First-principles data

When rutile PbO$_2$ is calculated with LDA (remark: doubtful: it includes the strain energy of another functional's geometry), the formation energy per atom is -1.16 eV atom⁻¹. When PbO2 (P42/mnm) is measured, the formation enthalpy is -66.12 kcal/mol (β, 298 K).
We ran PET-OMAD-S (machine-learned potential) on orthorhombic GeSc$_2$S$_4$ (No. 67) and found that its formation energy per atom is -1.42 eV atom⁻¹.
We ran MS-B86bl on trigonal InAl$_3$SbAs$_3$ (No. 156) and found that its formation energy per atom is -0.35 eV atom⁻¹.
When BiTe (Fm-3m) is calculated with MS1, the formation energy per atom is -0.06 eV atom⁻¹. Experiment gives BiTe (P-3m1) a formation enthalpy of -34 kJ/mol, or -0.1762 eV/atom (298 K, EMF of concentration cells).
We ran PBEsol on Ba2Ca2As2O (I4/mmm) and found that its formation energy per atom is -1.77 eV atom⁻¹.
We ran rSCAN on trigonal Mo$_2$Zr$_2$S$_5$Te$_3$ (No. 156) (remark: doubtful: it includes the strain energy of another functional's geometry) and found that its formation energy per atom is -0.96 eV atom⁻¹.
When Sn2Ge3STe4 (C2/m) is calculated with SevenNet-l3i5 (machine-learned potential), the formation energy per atom is -0.16 eV atom⁻¹.
When trigonal Ga$_8$Bi$_4$As$_3$Sb (No. 156) is calculated with PBEsol, the formation energy per atom is -0.03 eV atom⁻¹.
We ran r2SCAN on monoclinic HfZr$_2$TiN$_2$ (No. 6) and found that its formation energy per atom is -1.41 eV atom⁻¹.
When hexagonal YSn$_2$ (No. 191) is calculated with r2SCAN, the formation energy per atom is -0.37 eV atom⁻¹. Experimentally, YSn2 (Cmcm) has a formation enthalpy of -194.5 kJ/mol (direct isoperibol calorimetry).
We ran PBEsol on CdCrSi4O10 (P4/ncc) and found that its formation energy per atom is -2.43 eV atom⁻¹.
When triclinic Pb$_3$HgTe$_4$ (No. 2) (P$\bar{1}$ ordering) is calculated with PET-OMat-S (machine-learned potential), the formation energy per atom is -0.30 eV atom⁻¹.
We ran HSE06 on cubic ZnNi$_3$S$_4$ (No. 215) (remark: doubtful: it includes the strain energy of another functional's geometry) and found that its formation energy per atom is -0.14 eV atom⁻¹.
When rhombohedral CoNi (No. 166) is calculated with HSE06 (remark: doubtful: it includes the strain energy of another functional's geometry), the formation energy per atom is -0.10 eV atom⁻¹.
We ran r2SCAN on PbHg2S3 (Cc) and found that its formation energy per atom is -0.27 eV atom⁻¹.
When SnGe2STe2 (P-3m1) is calculated with PET-OMat-S (machine-learned potential), the formation energy per atom is -0.15 eV atom⁻¹.